Computed values

HfTaC2 in No. 166
functional: DFT-PBEsol
N(E) within ~0.2 eV of E_F: 0.289 states/eV per atom
mean magnitude of the group velocity on the Fermi surface: 7.316 10⁵ m/s

AuZr2 in No. 139
functional: DFT-r2SCAN
remark: without LO-TO splitting
ω_max(Γ): 217 cm^-1

MgTiOs2C4 in P4mm
functional: PET-OMat-S (machine-learned potential)
lowest Γ-point phonon frequency excluding acoustic modes (imaginary reported as negative): -92.09 cm^-1

Hf3Nb2N5 in No. 166, +0.5% uniaxial strain along [1-100]
functional: PET-OMat-S (machine-learned potential)
cell volume per atom: 11.4 Å^3/atom

Zn2V2SiO7 in No. 113
functional: PBE+U
highest spin magnetic moment among all atomic sites: 1.880 μ_B

AlNbAs2Br2, 2D form, +0.8% biaxial strain in its plane
functional: DFT-PBE
remark: doubtful
electron affinity (EA): 5.00 eV

rutile TiO2 in P42/mnm, +1.5% biaxial strain in the (001) plane
functional: MACE-MPA-0 (machine-learned potential)
lowest Γ-point phonon frequency excluding acoustic modes (imaginary reported as negative): -125.3 cm^-1

InBNP in No. 187
functional: PBE+D3(BJ)
bulk modulus B: 66 GPa

FeB-type titanium monosilicide, +2% biaxial strain in the (100) plane
functional: DFT-PBE
N(E) within ~0.2 eV of E_F: 0.312 states/eV per atom

Ba3HfSn2S9 in No. 65, on the lattice of Pb3HfSn2S9
functional: DFT-r2SCAN
remark: doubtful
N(E) within ~0.4 eV of E_F: 0.179 states/eV per atom

Fe5Co4Ni in R-3m, +1.5% biaxial strain in the (0001) plane
functional: DFT-PBEsol
highest spin magnetic moment among all atomic sites: 2.716 μ_B
average of the two in-plane principal stresses (tension taken as positive): 6.425 GPa

SnO2 in P3221
functional: SevenNet-l3i5 (machine-learned potential)
bulk modulus B: 15 GPa
experimental value: SnO2 (P42/mnm): bulk modulus = 212.3 GPa (single crystal, 298 K, ultrasonic pulse superposition)

ZrMoSe4, 2D form, +2% uniaxial strain in its plane, at right angles to a shortest lattice vector
functional: DFT-PBEsol
in-plane transverse strain: -0.437 %

hexagonal InGaO3 in P63/mmc, +1% biaxial strain in the (0001) plane
functional: DFT-PBE
reciprocal of the direction-averaged inverse hole effective mass: 1.524 m_e

B2 MgLi
functional: DFT-r2SCAN
cell volume per atom: 20.0 Å^3/atom

SnMgSiGeN4 in No. 8, +1% biaxial strain in the (001) plane
functional: DFT-r2SCAN
distance from magnesium to the furthest atom in its first coordination sphere: 2.133 angstrom
strain perpendicular to the (001) plane: -0.537 %

copper
functional: DFT-PBE
D_calc: 8.826 g/cm^3
average nearest-neighbor distance ⟨d_NN⟩: 2.567 angstrom
lattice parameter a: 3.630 angstrom
mean distance between the copper site and the 12 closest atoms: 2.567 angstrom
experimental value: density = 8.933 g/cm³ (fcc, 293 K, X-ray), a = 3.61 Å (fcc, 298 K)

Ag3Cu2NiAl2 in No. 38
functional: PET-OMat-S (machine-learned potential)
cell volume per atom: 14.6 Å^3/atom

marcasite ferrous disulfide in No. 58, -0.8% uniaxial strain along [001]
functional: GW (G0W0 from PBE)
remark: doubtful: the k-points may have missed a band edge, or a crossing of bands
computed min. direct gap: 1.276 eV

Al4P3N in Amm2
functional: MACE-MPA-0 (machine-learned potential)
lowest Γ-point phonon frequency excluding acoustic modes (imaginary reported as negative): 111.0 cm^-1

PdNiAg2 in Pmmm, +0.8% biaxial strain in the (010) plane
functional: EAM (force field)
cell volume per atom: 15.2 Å^3/atom

CoCuAl in No. 6, at 2.5 GPa
functional: DFT (LDA)
net magnetization: 0.11 μ_B/atom

NiZnPb2 in No. 164
functional: PET-OMat-S (machine-learned potential)
isotropic shear modulus μ (Hill approximation): 22.03 GPa
E_VRH: 58.62 GPa
C11: 81.25 GPa
C12: 37.46 GPa
C13: 43.46 GPa
C33: 115.7 GPa

TaVO5 in No. 10, at 5 GPa
functional: DFT (LDA)
remark: doubtful
effective mass of electrons: 0.81 m_e